| Crystal | Symmetry | System | Method | Remark | Result | measured |
|---|---|---|---|---|---|---|
| GeBi2SeTe3 | R3m | - | rev-vdW-DF2 | - | lattice parameter along the a axis 4.290 Å; lattice constant c 39.86 Å; theoretical density 7.468 g/cc; average nearest-neighbor distance 2.982 Å; mean layer spacing 13.29 Å | - |
| O3-type NaCrS2 | R-3m | - | DFT (r2SCAN) | - | largest local magnetic moment (spin contribution) 3.070 Bohr magnetons | ordered moment 2.48 μB (for Cr, powder neutron diffraction) |
| wurtzite BN | - | Si_B, 1 out of 24 | DFT (PBEsol) | - | lattice parameter along the a axis 2.559 Å; lattice constant c 4.245 Å; average bond length at the dopant site (4 nearest neighbors) 1.706 Å; relative change in volume per atom 2.259 % | - |
| rock-salt HfN | Fm-3m | - | WC | - | electronic DOS in a window of about ±0.4 eV centered on the Fermi energy 0.298 states/eV per atom | - |
| aluminum vanadium carbide (AlVC2) | P3m1 | Mo_V (4-fold site), 1 out of 8 | DFT (PBEsol) | - | electronic DOS in a window of about ±0.4 eV centered on the Fermi energy 0.345 states/eV per atom | - |
| silver chromium selenide (AgCrSe2) | R3m | - | SevenNet-l3i5 (machine-learned potential) | - | V/N 21.6 Å3/atom | volume 20.66 Å³/atom (4 K, diffraction) |
| cadmium zinc telluride (CdZnTe2) | P3m1 | (11-20) facet, thickness t = 4.5 Å | WC | doubtful: it includes the strain energy of another functional's geometry | γ_surf 0.24 J m⁻² | - |
| C49 TiSi2 (001) | Cmcm | thickness t = 12.5 Å | PW91 | - | electronic DOS in a window of about ±0.2 eV centered on the Fermi energy 0.294 states/eV per atom | - |
| Pt2GeSi (010) | Pmc21 | thickness t = 18.0 Å | DFT (PBEsol) | - | work function 4.71 eV | - |
| Ga2SbBi | R3m | neutral V_Ga (next to 1 Bi and 3 Sb), 28-atom simulation cell | DFT (LDA) | - | electronic DOS in a window of about ±0.4 eV centered on the Fermi energy 0.317 states/eV per atom | - |
| intermetallic IrSn2 | Fm-3m | - | DFT (r2SCAN) | - | electronic DOS in a window of about ±0.2 eV centered on the Fermi energy 0.397 states/eV per atom; average Fermi velocity 8.204 10⁵ m/s | - |
| bcc Fe | Im-3m | (001) surface, 11.3 Å film | DFT (PBE) | - | γ_surf 2.54 J m⁻² | Fe (Im-3m): mean surface energy 1.95 J/m² (in ultra high vacuum or helium) |
| ZnO | Imm2 | N substituting for O, under -4.5% of biaxial strain in the (110) plane, 12.5% N | DFT (PBEsol) | - | lattice parameter along the a axis 3.078 Å; lattice parameter b 3.367 Å; lattice constant c 4.353 Å; average bond length at the dopant site (4 nearest neighbors) 1.908 Å; relative change in volume per atom -0.080 % | - |
| Cd3Hg2Te5 | R3m | - | PBE+D4 | - | Voigt–Reuss–Hill shear modulus 11.31 GPa; E_VRH 31.02 GPa; elastic stiffness coefficient c11 59.09 GPa; elastic stiffness coefficient c12 32.95 GPa; elastic stiffness coefficient c13 28.87 GPa | - |
| NiSi2 | Fm-3m | Cu substituting for Ni, 1 in 8 | DFT (PBE) | - | substitutional energy 1.72 eV | - |
| yttrium scandium aluminum oxide (Y2ScAlO6) | P-6m2 | neutral H_i, 30-atom simulation cell | DFT (PBEsol) | doubtful | largest local magnetic moment (spin contribution) 0.244 Bohr magnetons | - |